First-principles data

| Crystal | Symmetry | System | Functional | Remark | Result | lab value |
|---|---|---|---|---|---|---|
| AlGa2NAs2 | Imm2 | +1.5% [100] uniaxial strain | GAM | - | strain energy 1.820 meV per atom; σ_uniaxial (tensile > 0) 2.060 GPa | - |
| Ge3Si6C | R3m | - | rev-vdW-DF2 | - | N(E) within ~0.2 eV of E_F 0.075 states/eV per atom | - |
| KGaSe2 | I4/mcm | - | HSE | - | atomic volume 26.8 Å3/atom | - |
| HfNb2Au | P4/mmm | - | HSE | - | bulk elastic modulus 161 GPa | - |
| ZrNbGe2Sb2 | P4mm | (001) biaxial strain, ε = -3% | r2SCAN+D3(BJ) | - | N(E) within ~0.2 eV of E_F 0.246 states/eV per atom; strain energy 29.66 meV per atom; average of the two in-plane principal stresses (tension taken as positive) -8.224 GPa | - |
| iridium(IV) oxide | P4_2/mnm | +1% [100] uniaxial strain | SevenNet-0 (machine-learned potential) | - | atomic volume 11.0 Å3/atom | unstrained IrO2 (P42/mnm): volume 10.68 Å³/atom (diffraction) |
| Cu4TiTe4 | I-42m | +1.5% [110] uniaxial strain | r²SCAN | - | ε(0) 12.6 | - |
| AlSnCu | Ima2 | - | WC | - | N(E) within ~0.4 eV of E_F 0.329 states/eV per atom; shear modulus (VRH average) 34.00 GPa; VRH Young's modulus 90.65 GPa; highest Γ-point phonon frequency of the simulation cell 251.8 cm^-1; Poisson's ratio (Hill) 0.333; longitudinal wave speed c_L in a polycrystal 4.513 km/s | - |
| ZrTaSnTe6 | P3m1 | - | rVV10 | - | E_f -0.35 eV/atom | - |
| Hg3Sb2Cl2 | P-1 | - | rVV10 | - | E_f -0.31 eV/atom | - |
| HfZr2SiC4 | P3m1 | - | GGA-PBEsol | doubtful | κ_L,c(300 K) 9.945 W/mK | - |
| Rb2AuCuS2 | C2/m | - | B1WC | - | computed minimum direct band gap 2.555 eV | - |
| KCo2As2 | I4/mmm | - | r²SCAN | - | atomic volume 19.1 Å3/atom | - |
| VNbN2 | Pmm2 | - | TM | - | atomic volume 9.7 Å3/atom | - |
| CsPbInCl6 | P312 | -0.8% [11-20] uniaxial strain | HSE | without LO-TO splitting | highest-frequency Γ mode without LO–TO splitting 262 cm^-1 | - |
| CaHg | Cmcm | - | HSE | - | frequency of the lowest Γ-point optical mode (negative values denote imaginary frequencies) 47.47 cm^-1 | - |
| GaPSSe3 | P1 | (001)-plane biaxial strain: +1.5%, cell clamped out of plane | HISS | - | computed band gap E_g 3.09 eV | - |
| Ti4C3N | Cmmm | - | LDA | - | E_f -1.28 eV/atom | - |
| MnNb2Rh3 | P4/mmm | - | SevenNet-l3i5 (machine-learned potential) | not the ground state; doubtful: it relaxed to a cell whose proportions differ from the given one's by over 8% | shear modulus (VRH average) 35.19 GPa; VRH Young's modulus 98.42 GPa; elastic tensor component C11 244.8 GPa; elastic tensor component C12 72.18 GPa; elastic tensor component C13 153.1 GPa; elastic tensor component C33 242.9 GPa | - |
| ZnPSe | Pmn2_1 | - | LDA | - | computed band gap E_g 0.00 eV | - |
| Al5P2As2Sb | R3m | - | LDA | - | m_e* 0.33 mₑ | - |
| Sc2SeTe | R-3m | - | PET-OMat-S (machine-learned potential) | - | bulk elastic modulus 70 GPa | - |
| Hf4AuC2P | P-6m2 | - | r²SCAN | - | E_f -1.04 eV/atom | - |
| Ca4SbTe2Cl | I4/mmm | - | HSE | - | computed band gap E_g 1.95 eV | - |
| MgHgTe2 | Cm | - | LDA | - | atomic volume 32.3 Å3/atom | - |
| ZnHg3Te4 | R3m | - | HSE12s | - | computed band gap E_g 0.37 eV | - |
| GaAl2As3 | P31m | - | LDA | - | m_e* 0.09 mₑ | - |
| NaGaAs | C2/m | sheared by +2.25% between the [001] and [010] axes | PET-MAD-S 1.6 (machine-learned potential) | - | strain energy 0.495 meV per atom; σ_shear 0.308 GPa | - |
| YAl3N4 | I-42m | - | GGA-PBEsol | without LO-TO splitting | highest-frequency Γ mode without LO–TO splitting 677 cm^-1 | - |
| beta-dialuminium titanium pentaoxide | Cmcm | +1% [001] uniaxial strain | rigid-ion Morse (force field) | doubtful: it relaxed to a cell whose proportions differ from the given one's by over 8% | atomic volume 10.3 Å3/atom | - |
| In5Al2As4Sb3 | R3m | - | r2SCAN+D3(BJ) | - | atomic volume 29.2 Å3/atom | - |
| Sr2CdO3 | Imm2 | +0.8% biaxial strain in the (001) plane | OFR2 | - | atomic volume 15.8 Å3/atom | - |